Simulation summary

We ran r2SCAN on Na5Ca2 (R-3m, #166) and found that its smallest principal value of the plasma frequency tensor is 4.16 eV, its largest principal value of the plasma frequency tensor is 4.77 eV, its plasma energy along the a direction is 4.16 eV, its unscreened plasma frequency along b is 4.16 eV, its plasma frequency ωp along c is 4.77 eV and its vF (rms) is 7.14 10⁵ m/s.

When YAl2Si2 (P-3m1) is calculated with r2SCAN, the V/N is 20 Å^3/atom. As measured, it has a volume of 20.06 Å³/atom (diffraction).

When ordered Mg0.5Cd0.5Se (Pna2_1, #33) (temperature: 300) is calculated with r2SCAN, the largest principal value of the r2SCAN BTE lattice thermal conductivity tensor at 300 K is 5.23 W m-1 K-1, the mean κ_lat at 300 K with no phonon–isotope scattering (r2SCAN phonon BTE) is 4.88 W m-1 K-1, the τ_4ph⁻¹/τ_tot⁻¹ for heat-carrying modes (r2SCAN-BTE, T = 300 K) is 17.5 %, the cutoff MFP giving half of the total lattice thermal conductivity at 300 K by the BTE with the r2SCAN meta-GGA is 122.0 nm, the lattice thermal conductivity κa at 300 K from r2SCAN BTE calculations is 4.44 W m-1 K-1 and the b-axis lattice thermal conductivity at 300 K from the Boltzmann transport equation with r2SCAN is 4.63 W m-1 K-1.

We ran r2SCAN, for the best-conducting or the mean polarisation on In5Bi3 (I4/mcm, #140) and found that its energy of the first plasmon for the polarisation of highest conductivity or averaged over polarisations is 11.96 eV.